Computed values

[PBE] Al2CuRh (P4mm): electronic density of states near the Fermi level (within about 0.2 eV) = 0.439 states/eV per atom, average band velocity magnitude at EF = 4.789 10⁵ m/s
[rVV10] Pb2Ge2Se3Te3 (Cm): electronic density of states near the Fermi level (within about 0.2 eV) = 0.604 states/eV per atom
[revTPSS] Al4NiCoRu2 (R-3m): electronic density of states near the Fermi level (within about 0.2 eV) = 0.202 states/eV per atom
[PBE] ReMoSe4 (P-6m2), lattice parameters set to MoReS4 values: electronic density of states near the Fermi level (within about 0.2 eV) = 0.452 states/eV per atom
[LDA] TiHf3N4 (Cmmm), (100) in-plane biaxial strain of +2%: electronic density of states near the Fermi level (within about 0.2 eV) = 0.369 states/eV per atom
[WC] B2 MnPt (Pm-3m) (remark: not the ground state): electronic density of states near the Fermi level (within about 0.2 eV) = 0.616 states/eV per atom, average band velocity magnitude at EF = 5.633 10⁵ m/s, spin polarization around the Fermi energy = -39.42 %, largest single-site spin moment (m_max) = 3.785 μB; vs measured: MnPt (P4/mmm): ordered moment = 4.3 μB (for Mn, at room temperature)
[PBE] PdPt3Ge4 (Pm), -2% strain applied along the [010] axis: electronic density of states near the Fermi level (within about 0.2 eV) = 0.271 states/eV per atom, E_strain = 2.344 meV per atom, uniaxial stress (+ tensile, − compressive) = -2.041 GPa
[r²SCAN+rVV10] PtWS4 (P2/m), under an applied pressure of 0.5 GPa: electronic density of states near the Fermi level (within about 0.2 eV) = 0.427 states/eV per atom
[optB86b-vdW] PbSnGe2 (P-4m2), (110) in-plane biaxial strain of -1% (remark: doubtful): electronic density of states near the Fermi level (within about 0.2 eV) = 0.128 states/eV per atom
[r²SCAN+rVV10] Zr2Cu (C2/m), (010) in-plane biaxial strain of -3.6%: electronic density of states near the Fermi level (within about 0.2 eV) = 0.970 states/eV per atom
[r2SCAN] RuCo2Al (Fm-3m): electronic density of states near the Fermi level (within about 0.2 eV) = 0.294 states/eV per atom, average band velocity magnitude at EF = 6.829 10⁵ m/s, spin polarization around the Fermi energy = 23.25 %, largest single-site spin moment (m_max) = 1.699 μB
[RPBE] 4H-gold (P6_3/mmc), -0.75% strain applied along the [0001] axis (remark: doubtful: the k-mesh, or the interpolation on it, may be too coarse): electronic density of states near the Fermi level (within about 0.2 eV) = 0.294 states/eV per atom
[LDA] NiPtSi2 (P4mm), +2% strain applied along the [100] axis: electronic density of states near the Fermi level (within about 0.2 eV) = 0.271 states/eV per atom, average band velocity magnitude at EF = 5.530 10⁵ m/s
[PBEsol] Ni3CdO4 (Pm-3m) (remark: doubtful): electronic density of states near the Fermi level (within about 0.2 eV) = 0.609 states/eV per atom
[r2SCAN] Co (Fm-3m): electronic density of states near the Fermi level (within about 0.2 eV) = 0.651 states/eV per atom, average band velocity magnitude at EF = 5.429 10⁵ m/s, spin polarization around the Fermi energy = -60.73 %, largest single-site spin moment (m_max) = 1.962 μB; vs measured: Co (cubic close-packed (fcc), nanocrystalline, Fm-3m): ordered moment = 1.8 μB (film, 21.6 nm, for Co, 300 K, SQUID magnetometry)
[revTPSS] AlInZn (P4mm): electronic density of states near the Fermi level (within about 0.2 eV) = 0.357 states/eV per atom, average band velocity magnitude at EF = 9.754 10⁵ m/s